Computed values

Compound & Space group & Case & Theory & Remark & Result & experimental value \\
\hline
monoclinic Ge$_{2}$Si$_{2}$TaTi & C2 & - & DFT-PBE & doubtful: it includes the strain energy of another functional's geometry & enthalpy of formation -0.36 eV per atom & - \\
orthorhombic NbO$_{4}$Si & Cmmm & - & DFT (LDA) & doubtful: it includes the strain energy of another functional's geometry & enthalpy of formation -2.99 eV per atom & - \\
monoclinic AlCu$_{2}$InO$_{4}$ & C2/m & biaxial ε$_{∥}$ = -1%, (001) plane & DFT-r2SCAN & doubtful & reciprocal of the direction-averaged inverse hole effective mass 2.985 m₀ & - \\
triclinic GeS$_{3}$SeSn & P1 & -0.5% strain applied along the [001] axis & DFT-PBE & doubtful & reciprocal of the direction-averaged inverse hole effective mass 0.824 m₀ & - \\
antiperovskite OSnSr$_{3}$ & - & - & WC & - & bulk modulus K 51 GPa & - \\
cubic metallic rhodium (Rh) & Fm$\bar{3}$m & - & DFT-PBE & - & average DOS within approximately ±0.2 eV of the Fermi level 1.371 states/eV per atom; mean Fermi speed 5.839 10⁵ m/s; modulus of rigidity (Hill average) 153.4 GPa; modulus of elasticity (Hill average) 384.3 GPa; elastic tensor component C$_{11}$ 412.5 GPa; elastic tensor component C$_{12}$ 181.6 GPa & shear modulus = 149.19 GPa (298 K, average of experimental values), Young's modulus = 379 GPa (fcc), C11 = 412.6 GPa (single crystal, 300 K), C12 = 193.5 GPa (single crystal, 300 K) \\
rhombohedral ordered BaS$_{0.5}$Te$_{0.5}$ & R$\bar{3}$m & biaxial ε$_{∥}$ = +1.5%, (0001) plane & DFT-r2SCAN & - & a-axis length 4.822 angstrom; cell length c 23.12 angstrom; calculated density 4.647 g/cm^3; mean distance to the closest neighbouring atom 3.339 angstrom; shortest bond length from S to its first coordination sphere 3.288 angstrom; longest S bond length in the first coordination shell 3.288 angstrom & - \\
IrO2 & - & sheet, +2% biaxial strain in its plane & vdW-DF & - & work function φ 6.82 eV & - \\
GeSb2Te4 & - & sheet, -0.75% biaxial strain in its plane & HSE06@PBE & - & calculated min. direct gap 0.868 eV & - \\
hexagonal BiC$_{2}$Nb & P6$_{3}$mc & - & r2SCAN+D3(BJ)-ATM & - & enthalpy of formation 0.66 eV per atom & - \\
MnCoS & P-43m & - & SevenNet-l3i5 (machine-learned potential) & - & modulus of rigidity (Hill average) 23.08 GPa; modulus of elasticity (Hill average) 66.05 GPa; maximum zone-centre phonon frequency ω$_{max}$ of the modelled cell 378.8 cm-1; total-energy difference E − E(ordered F$\bar{4}$3m) 72.45 meV per atom; Hill-averaged Poisson ratio 0.431 & - \\
trigonal GaN$_{3}$ScY & P3m1 & - & GW (G0W0 from PBE) & - & calculated min. direct gap 2.590 eV & - \\